Calculated properties

Calculations on cubic GaNi$_2$Ru (Fm-3m, No. 225) with PET-OMat-S (machine-learned potential) (remark: without LO-TO splitting) yield a highest optical phonon frequency at Γ of 199 cm^-1. With PET-OMat-S (machine-learned potential), we obtain for trigonal ordered Sn$_{0.25}$Si$_{0.75}$ (P-3m1, No. 164) (remark: without LO-TO splitting) a highest optical phonon frequency at Γ of 459 cm^-1. With PET-OMAD-S (machine-learned potential), we obtain for cubic Al$_2$PdZn (Fm-3m, No. 225) (remark: without LO-TO splitting) a highest optical phonon frequency at Γ of 240 cm^-1. Calculations on cubic fluorite SnO$_2$ with rigid-ion Morse (force field) (remark: without LO-TO splitting) yield a highest optical phonon frequency at Γ of 660 cm^-1. Measurements on SnO2 (rutile, P42/mnm) find a highest zone-centre phonon of 779.2 cm⁻¹ (powder, Raman). Calculations on rhombohedral ordered Hg$_{0.75}$Zn$_{0.25}$Se$_{0.25}$Te$_{0.75}$ (R3m, No. 160) with PET-MAD-S 1.6 (machine-learned potential) (remark: without LO-TO splitting) yield a highest optical phonon frequency at Γ of 211 cm^-1. With SevenNet-0 (machine-learned potential), we obtain for trigonal CdSn$_2$SeTe$_2$ (P3m1, No. 156) (remark: without LO-TO splitting) a highest optical phonon frequency at Γ of 157 cm^-1. With DFT-LDA, we obtain for rhombohedral ordered NaLiTe$_{0.5}$Se$_{0.5}$ (R3m, No. 160) (remark: without LO-TO splitting) a highest optical phonon frequency at Γ of 296 cm^-1. Calculations on MgSiN2 (R3m) with PET-OMAD-S (machine-learned potential) (remark: without LO-TO splitting) yield a highest optical phonon frequency at Γ of 1029 cm^-1. Experimentally, MgSiN2 (wurtzite-derived orthorhombic, Pna21) has a highest zone-centre phonon of 1026 cm⁻¹ (powder, Raman). Calculations on orthorhombic ordered CdSnS$_{0.5}$Te$_{1.5}$ (Pmmm, No. 47) with PET-MAD-S 1.6 (machine-learned potential) (remark: without LO-TO splitting) yield a highest optical phonon frequency at Γ of 156 cm^-1. With PET-OMAD-S (machine-learned potential), we obtain for SiHfSe4 (Cmmm) (remark: without LO-TO splitting) a highest optical phonon frequency at Γ of 376 cm^-1. Calculations on MgZnO2 (P4/mmm) (+2% uniaxial strain along [100], other dimensions held) with PET-OMAD-S (machine-learned potential) (remark: without LO-TO splitting) yield a highest optical phonon frequency at Γ of 497 cm^-1. With r2SCAN meta-GGA, we obtain for monoclinic NaOH (P21/m) (+2% biaxial strain in the (001) plane, other dimensions held) (remark: without LO-TO splitting) a highest optical phonon frequency at Γ of 3803 cm^-1. Calculations on B1 VC (+1.6% biaxial strain in the (001) plane) with GFN1-xTB (tight binding) (remark: without LO-TO splitting) yield a highest optical phonon frequency at Γ of 463 cm^-1. Calculations on orthorhombic TaSbO$_5$ (Amm2, No. 38) with GGA-PBE (remark: without LO-TO splitting) yield a highest optical phonon frequency at Γ of 845 cm^-1. Calculations on rhombohedral ordered ZnGa$_{0.5}$Al$_{1.5}$O$_4$ (R-3m, No. 166) with GGA-PBEsol (remark: without LO-TO splitting) yield a highest optical phonon frequency at Γ of 734 cm^-1. Calculations on W2CoNi (Pmmm) with PET-OMat-S (machine-learned potential) (remark: without LO-TO splitting) yield a highest optical phonon frequency at Γ of 237 cm^-1. With r2SCAN meta-GGA, we obtain for Ge3Si (C2/m) (+2% uniaxial strain along [001]) (remark: without LO-TO splitting) a highest optical phonon frequency at Γ of 463 cm^-1. With GGA-PBE, we obtain for a 2D sheet of GeSe (+2.25% biaxial strain in its plane) (remark: without LO-TO splitting) a highest optical phonon frequency at Γ of 230 cm^-1. Calculations on MoSi2-type Hf2Cu (I4/mmm) (+1.6% biaxial strain in the (001) plane, other dimensions held) with r2SCAN meta-GGA (remark: without LO-TO splitting) yield a highest optical phonon frequency at Γ of 157 cm^-1. Calculations on zincblende GaN with GGA-PBE (remark: without LO-TO splitting) yield a highest optical phonon frequency at Γ of 513 cm^-1. Experimentally, GaN (F-43m) has a highest zone-centre phonon of 552 cm⁻¹. Calculations on ScAl4BN6 (P3m1) with SevenNet-0 (machine-learned potential) (remark: without LO-TO splitting) yield a highest optical phonon frequency at Γ of 1244 cm^-1. Calculations on rhombohedral CoRuMo$_4$ (R-3m, No. 166) with PET-OMat-S (machine-learned potential) (remark: without LO-TO splitting) yield a highest optical phonon frequency at Γ of 231 cm^-1. Calculations on fluorite-type Al2Cu (Fm-3m) (+3% biaxial strain in the (001) plane) with PET-OMat-S (machine-learned potential) (remark: without LO-TO splitting) yield a highest optical phonon frequency at Γ of 306 cm^-1. With GGA-PBE, we obtain for orthorhombic SnHfO$_4$ (Cmmm, No. 65) (remark: without LO-TO splitting) a highest optical phonon frequency at Γ of 738 cm^-1.